First-principles data

Q: What does r2SCAN give for Cs2 S3 Si1 (C2/m, monoclinic) (-1.5% uniaxial strain along [010])?
A: The lowest optical phonon frequency at Γ (imaginary shown as negative) is 29.91 cm^-1, the mean electronic dielectric constant ε_∞ is 3.289 and the static refractive index n(0) averaged over directions is 1.813.

Q: What does HSE06 give for Mg1 N1 O1 Sc1 (P4/mmm, tetragonal) (+2.4% uniaxial strain along [001])?
A: The theoretical smallest valence-to-conduction band gap at the same k-point is 1.964 eV.

Q: What does r2SCAN give for KNaO (Cmce)?
A: The average volume per atom is 19 Å^3/atom.

Q: What does r2SCAN give for Fe1 V3 (Pm3̄n, cubic)?
A: The formation energy from the elements is -0.1 eV per atom.

Task: estimate the HISS result for Hf2Ni2AlSb (I-42d).
Answer: average volume per atom 18 Å^3/atom

Task: estimate the r2SCAN result for Cr1 O3 Y1 (R3̄c, rhombohedral) (on the lattice of LaCrO3) (remark: without LO-TO splitting).
Answer: highest-frequency Γ mode without LO–TO splitting 654 cm^-1

Q: What does HSE06 give for Mg2 Zn6 Zr1 (P6/mmm, hexagonal)?
A: The average volume per atom is 17 Å^3/atom.

Q: What does evGW@r²SCAN give for K1 Na2 S3 Sb1 Se1 (Cm, monoclinic)?
A: The theoretical smallest valence-to-conduction band gap at the same k-point is 4.491 eV.

Task: estimate the PBEsol result for Cu2 S1 Se1 Si1 Te2 Zn1 (Cm, monoclinic).
Answer: maximum zone-centre vibrational frequency of the computational cell 414.4 cm^-1 and energy of mixing ΔE_mix (reference states: Cu₂ZnSiS₂Te₂ and Cu₂ZnSiSe₂Te₂, both in space group Fmm2) -1.560 meV/atom

Task: estimate the PET-OMAD-S (machine-learned potential) result for Ti2Pt2GeSi (P-4m2).
Answer: elastic constant C44 82.46 GPa, Poisson's ratio from the Hill-averaged bulk and shear moduli 0.327, polycrystalline longitudinal sound velocity 5.099 km/s, aggregate shear-wave velocity V_S 2.586 km/s and elastic-constant Debye temperature T_D 336.1 K

Task: estimate the PBEsol result for Al2 Se1 Sn1 (I4̄2d, tetragonal) (+1% biaxial strain in the (110) plane).
Answer: average volume per atom 27 Å^3/atom

Task: estimate the AM05 result for Al1 Mo1 Ta1 Ti1 (F4̄3m, cubic) (remark: doubtful).
Answer: avg. Fermi velocity v_F 2.291 10⁵ m/s

Q: What does PBEsol give for CeCuGe (P63/mmc) (remark: doubtful)?
A: The DOS near E_F (about ±0.2 eV) is 2.421 states/eV per atom.

Q: What does MS0 give for Ga4P2BiSb (P-4m2)?
A: The average volume per atom is 25 Å^3/atom.

Q: What does PBEsol give for Li2 Pb1 Se2 (P3̄m1, trigonal)?
A: The elastic-constant Debye temperature T_D is 243.4 K.

Task: estimate the PBEsol result for C6 Si3 Ta2 Ti1 (P3m1, trigonal).
Answer: DOS near E_F (about ±0.4 eV) 0.310 states/eV per atom, modulus of rigidity (Hill average) 83.28 GPa, Hill-averaged Young's modulus 220.0 GPa, elastic constant C11 371.8 GPa, elastic constant C12 122.0 GPa and elastic constant C13 123.5 GPa

Q: What does PBEsol give for Ca3 Cu2 (Immm, orthorhombic)?
A: The DOS near E_F (about ±0.2 eV) is 0.769 states/eV per atom, the orientationally averaged unscreened plasma frequency is 4.220 eV and the ρ × λ (directional average) is 14.54 10⁻¹⁶ Ω m².

Q: What does r²SCAN+SOC give for Be2CdZn2S5 (R3m)?
A: The electron band mass is 0.27 m₀.

Q: What does r2SCAN give for Cs1 Ga2 Rb1 S4 (C2, monoclinic)?
A: The average volume per atom is 30 Å^3/atom.

Task: estimate the HSE06 result for RbKSb2S4 (C2) (+1.6% biaxial strain in the (001) plane, other dimensions held).
Answer: theoretical smallest valence-to-conduction band gap at the same k-point 2.554 eV, strain energy 1.466 meV/atom and average in-plane stress (tensile positive) 0.439 GPa

Task: estimate the PBEsol result for monoclinic Ga₂O₃ (at 10 GPa).
Answer: average volume per atom 10 Å^3/atom
In experiments on Ga2O3 (C2/m) at ambient pressure, the volume is 10.44 Å³/atom (273 K, diffraction).

Task: estimate the HSE06 result for BaSrGa (F-43m).
Answer: K_0 19 GPa

Task: estimate the vdW-DF-cx result for Al4 Hf6 Nb1 Ta1 (C2/m, monoclinic) (remark: doubtful: it includes the strain energy of another functional's geometry).
Answer: formation energy from the elements -0.3 eV per atom

Task: estimate the r2SCAN result for C1 Ge2 Pb2 Sn1 (I4̄m2, tetragonal).
Answer: lowest optical phonon frequency at Γ (imaginary shown as negative) 40.03 cm^-1

Task: estimate the PBEsol on HSE06 bands + SOC result for Al2 Ge1 Mg1 N4 (Pm, monoclinic).
Answer: isotropic average of the electron mobility at T = 300 K 669.6 cm²/(V s) and μ_p at 300 K (isotropic average) 10.73 cm²/(V s)

Task: estimate the HSE06 result for C1 Hf1 Ru1 (P6̄2m, hexagonal).
Answer: DOS near E_F (about ±0.2 eV) 0.392 states/eV per atom

Q: What does PBEsol give for VTaC2 (R-3m)?
A: The (ρλ)_ab is 8.460 10⁻¹⁶ Ω m² and the ρλ along the c-axis is 11.19 10⁻¹⁶ Ω m².

Q: What does r²SCAN+D4 give for Ag2 Br1 H6 I1 N2 (Pm, monoclinic)?
A: The theoretical band gap is 2.6 eV.

Task: estimate the r2SCAN result for Mg1 Rh2 Zn1 (P4/mmm, tetragonal).
Answer: average volume per atom 14 Å^3/atom

Q: What does rVV10 give for Al1 Cl6 Y1 (C2, monoclinic)?
A: The theoretical band gap is 4.2 eV.

Q: What does vdW-DF3-opt1 give for C5 Nb1 Si4 (I4̄, tetragonal)?
A: The formation energy from the elements is 0.0 eV per atom.

Q: What does PET-OMat-S (machine-learned potential) give for C3 Ti2 W2 (Imm2, orthorhombic) (remark: without LO-TO splitting)?
A: The highest-frequency Γ mode without LO–TO splitting is 730 cm^-1.